| Formula | Symmetry | Case | Method | Remark | Result | measured |
|---|---|---|---|---|---|---|
| NbSiC₂ | P6₃mc, #186 | - | DFT-PBEsol | - | softest optical mode frequency at q = 0 (negative if unstable) 83.73 cm^-1 | - |
| tetragonal TiPbO₃ | - | biaxially strained by -3.6% in the (110) plane | DFT-HSE06 | doubtful: it includes the strain energy of another functional's geometry | strain energy 10.16 meV/atom | - |
| Au₄V | I4/m, #87 | biaxially strained by +2.4% in the (110) plane | DFT-PBEsol | - | net spin moment 0.39 μ_B/atom | unstrained Au4V (Ni4Mo type, I4/m): saturation moment per atom = 0.184 μB |
| Au | Im-3m, #229 | - | DFT-PBE | - | average volume per atom 18.0 Å3/atom | Au (Fm-3m): volume = 16.88 Å³/atom (293 K, diffraction) |
| PdLi | P-6m2, #187 | - | DFT-PBE | - | ρ0λ within the basal plane 9.371 10⁻¹⁶ Ω m²; bulk resistivity × MFP, c direction 34.31 10⁻¹⁶ Ω m² | - |
| VReIrPt | Pmm2 | - | LAK | - | DOS within ~0.2 eV of EF 0.518 states/eV per atom; mean magnitude of the group velocity on the Fermi surface 4.696 10⁵ m/s | - |
| GeO₂ | P4₁2₁2, #92 | - | PET-MAD-S 1.6 (machine-learned potential) | - | average volume per atom 14.7 Å3/atom | GeO2 (P42/mnm): volume = 9.21 Å³/atom (diffraction) |
| LiH | Fm-3m | - | DFT-PBE | - | average volume per atom 8.0 Å3/atom | volume = 8.45 Å³/atom (diffraction) |
| ordered Cd₀.₅Hg₀.₅Se | P3m1, #156 | biaxially strained by -1% in the (0001) plane | DFT-r2SCAN | - | strain perpendicular to the (0001) plane 0.903 % | - |
| AlGaInP₃ | P3m1, #156 | -0.75% uniaxial deformation along [1-100] | DFT-PBE | - | mean transverse normal strain 0.185 % | - |
| MoN | P6₃/mmc, #194 | - | PBE+D2 | - | DOS within ~0.2 eV of EF 0.399 states/eV per atom | - |
| SrO₂ | Fm-3m, #225 | at 4 GPa | PET-OMat-S (machine-learned potential) | - | enthalpy difference with respect to the I4/mmm structure 607.6 meV/atom | - |
| WNb₂TaSi₄ | R3m, #160 | - | PET-OMAD-S (machine-learned potential) | doubtful: it relaxed to a cell whose proportions differ from the given one's by over 8% | isotropic shear modulus μ (Hill approximation) 34.16 GPa; Hill-averaged Young's modulus 95.73 GPa; stiffness matrix element C11 215.1 GPa; stiffness matrix element C12 143.2 GPa; stiffness matrix element C13 144.6 GPa; stiffness matrix element C33 172.8 GPa | - |
| MnTiSr₂O₆ | P4/mmm, #123 | +2.4% uniaxial deformation along [110] | DFT-PBEsol | not the ground state | unit-cell parameter a 3.885 Å; length of lattice vector c 7.595 Å; calculated density 5.420 g cm⁻³; average nearest-neighbor distance 2.064 Å; shortest Ti–neighbor distance in the first coordination shell 1.943 Å; maximum first-shell bond length around titanium 1.944 Å | - |
| HgCs₂Cl₄ | P2₁, #4 | - | DFT-PBEsol | - | average volume per atom 35.8 Å3/atom | HgCs2Cl4 (Pnma): volume = 35.14 Å³/atom (diffraction) |
| Ni₂FeRb₃F₉ | P6₃/mmc, #194 | - | PBE+U | - | average volume per atom 15.1 Å3/atom | - |
| K₂HF | P4/mmm, #123 | +3% biaxial strain parallel to (110), zero out-of-plane strain | DFT-r2SCAN | without LO-TO splitting | maximum zone-center phonon frequency (no LO-TO splitting) 623 cm^-1 | - |
| GeSi5N8 | R-3m | at 6 GPa | HSE06@PBE | - | calculated min. direct gap 3.743 eV | - |
| AlScBi₂O₆ | R3, #146 | - | DFT-PBEsol | - | average volume per atom 12.2 Å3/atom | - |
| Ni₆BSi₂ | P-62m, #189 | biaxially strained by +1.6% in the (10-10) plane | PET-OMAD-S (machine-learned potential) | - | strain energy 4.450 meV/atom; avg. in-plane stress (+ = tension) 4.392 GPa | - |
| Sn₆Cu₅Co | P-3m1, #164 | - | PET-OMat-S (machine-learned potential) | - | average volume per atom 18.9 Å3/atom | - |
| HgZnSSe | R3m | +2% biaxial strain in the (0001) plane | Stillinger-Weber (force field) | - | softest optical mode frequency at q = 0 (negative if unstable) 74.76 cm^-1 | - |
| BAs | - | freestanding sheet | MACE-MPA-0+D3(BJ) (machine-learned potential) | - | softest optical mode frequency at q = 0 (negative if unstable) 117.5 cm^-1 | - |
| ordered InTe₀.₂₅Se₀.₂₅S₀.₅ | - | freestanding sheet, uniaxial strain of -2% in the sheet plane, transverse to the shortest primitive vector | DFT-r2SCAN | - | in-plane strain perpendicular to the loading direction 0.596 % | - |